Simulation summary

Task: estimate the PBE0@PBE result for a neutral Mo-on-W antisite defect (Mo_{W}) (site 2 of 2) in hexagonal W3MoS8 (P-6m2) (48-site supercell).
Answer: calculated largest energy gap near the Fermi level 2.055 eV and calculated energy separation between the highest filled and lowest empty states 2.055 eV
In the lab, Mo0.25W0.75S2 (alloy, P63/mmc) shows an optical gap of 1.9 eV (1 layer, reflectance contrast at room temperature).

Q: What does PBE+D3(BJ) give for trigonal WSSe (P-3m1)?
A: The atomic volume is 19 Å³ per atom.